Computed values

Crystal  Symmetry  Case  Functional  Result  measured
GeC$_7$  #215  -  PET-OMAD-S (machine-learned potential)  G$_{VRH}$ 300.3 GPa; VRH Young's modulus 687.7 GPa; max. Γ phonon freq. (computed cell) 1220 cm-1; ΔH$_{mix}$ from the Fd$\bar{3}$m end members Ge and C 667.6 meV atom⁻¹; VRH Poisson's ratio 0.145; Vickers hardness H$_V$ from an empirical formula 45.34 GPa  -
Cs$_2$GeF$_6$  #225  -  PBEsol  G$_{VRH}$ 6.75 GPa; VRH Young's modulus 17.99 GPa; C11 26.61 GPa; C12 13.58 GPa; C44 6.90 GPa  -
B2 ScCd  #221  -  PET-MAD-S 1.6 (machine-learned potential)  G$_{VRH}$ 35.27 GPa; VRH Young's modulus 89.63 GPa; C11 88.33 GPa; C12 53.47 GPa; C44 56.34 GPa; VRH Poisson's ratio 0.271  -
Ti3W3Al2  R32  -  EAM (force field)  G$_{VRH}$ 62.28 GPa; VRH Young's modulus 167.5 GPa; C11 245.5 GPa; C12 121.6 GPa; C13 156.6 GPa; C33 266.5 GPa  -
KO  P63/mmc  -  PBEsol  G$_{VRH}$ 16.25 GPa; VRH Young's modulus 41.63 GPa; C11 72.48 GPa; C12 45.13 GPa; C13 15.04 GPa  -
TiCuAl  #156  -  PET-OMAD-S (machine-learned potential)  G$_{VRH}$ 32.72 GPa; VRH Young's modulus 89.38 GPa; C11 167.9 GPa; C12 82.39 GPa; C13 70.20 GPa; C33 221.1 GPa  -
akimotoite (MgSiO$_3$)  -  at 6 GPa  PBEsol  G$_{VRH}$ 135.8 GPa; VRH Young's modulus 340.1 GPa; C11 473.2 GPa; C12 166.9 GPa; C13 104.2 GPa  MgSiO3 (R-3) at ambient pressure: shear modulus = 131 GPa (single crystal, Brillouin spectroscopy); MgSiO3 (ilmenite structure, R-3) at ambient pressure: C11 = 472 GPa (298 K), C12 = 168 GPa (298 K); MgSiO3 (ilmenite, R-3) at ambient pressure: C13 = 70 GPa (single crystal); MgSiO3 (phase not stated) at ambient pressure: Young's modulus = 90 GPa (ceramic)
rock-salt KBr  Fm-3m  at 6 GPa  PBE  G$_{VRH}$ 11.07 GPa; VRH Young's modulus 30.33 GPa; C11 94.14 GPa; C12 11.40 GPa; C44 2.54 GPa  KBr (Fm-3m) at ambient pressure: C12 = 5.8 GPa (adiabatic); KBr (cubic, Fm-3m) at ambient pressure: Young's modulus = 26.9 GPa (single crystal), C44 = 5.07 GPa (single crystal, 298 K); KBr (rock salt, Fm-3m) at ambient pressure: shear modulus = 7.94 GPa (293 K, Hill average of single-crystal constants, resonance); KBr (rock-salt, Fm-3m) at ambient pressure: C11 = 34.9 GPa
ZrSi2N3  P-3m1  -  PET-OMat-S (machine-learned potential)  G$_{VRH}$ 137.4 GPa; VRH Young's modulus 341.7 GPa; C11 440.6 GPa; C12 161.3 GPa; C13 84.29 GPa; C33 459.3 GPa  -
SrPd  #63  -  PET-OMAD-S (machine-learned potential)  G$_{VRH}$ 19.87 GPa; VRH Young's modulus 51.43 GPa; VRH Poisson's ratio 0.294; v$_L$ (polycrystal) 3.329 km/s; S-wave velocity of the polycrystalline material 1.797 km/s; elastic-constant Debye temperature T$_D$ 201.1 K  -
CaCN$_2$  #166  -  LDA  G$_{VRH}$ 16.59 GPa; VRH Young's modulus 46.70 GPa; C11 112.4 GPa; C12 44.88 GPa; C13 65.87 GPa  -
GaP  -  -  PBEsol  G$_{VRH}$ 53.54 GPa; VRH Young's modulus 132.8 GPa; C11 135.4 GPa; C12 60.42 GPa; C44 67.95 GPa  shear modulus = 58 GPa (zincblende, isotropic polycrystal average), Young's modulus = 140 GPa, C11 = 141.2 GPa (cubic ZnS structure), C12 = 62.53 GPa (single crystal, 300 K), C44 = 70.47 GPa (zincblende, single crystal, 300 K, n-type, 1-8e16 cm-3)
δ′-NbN  -  -  PET-OMAD-S (machine-learned potential)  G$_{VRH}$ 171.6 GPa; VRH Young's modulus 430.9 GPa; C11 504.7 GPa; C12 194.7 GPa; C13 178.5 GPa; C33 534.9 GPa  NbN (hexagonal epsilon-NbN, P63/mmc): shear modulus = 200.5 GPa (ceramic, 300 K, ultrasonic interferometry); NbN (hexagonal): Young's modulus = 480 GPa
AgTlSe$_2$  #122  -  PET-OMAD-S (machine-learned potential)  G$_{VRH}$ 14.08 GPa; VRH Young's modulus 38.47 GPa; C11 57.74 GPa; C12 42.43 GPa; C13 42.79 GPa; C33 59.10 GPa  -
alpha-NiS  -  -  PET-OMAD-S (machine-learned potential)  G$_{VRH}$ 19.55 GPa; VRH Young's modulus 56.13 GPa; C11 183.5 GPa; C12 128.3 GPa; C13 121.6 GPa; C33 197.0 GPa  -
zinc-blende BP  #216  -1.5% biaxial strain in the (001) plane  PBEsol  G$_{VRH}$ 168.2 GPa; VRH Young's modulus 387.1 GPa; strain-induced change in total energy 6.558 meV atom⁻¹; average in-plane normal stress (+ tensile, − compressive) -6.156 GPa; VRH Poisson's ratio 0.150  unstrained BP (F-43m): shear modulus = 136 GPa, Young's modulus = 362 GPa (polycrystal, nanoindentation), Poisson's ratio = 0.15 (polycrystal, derived from nanoindentation modulus and X-ray bulk modulus)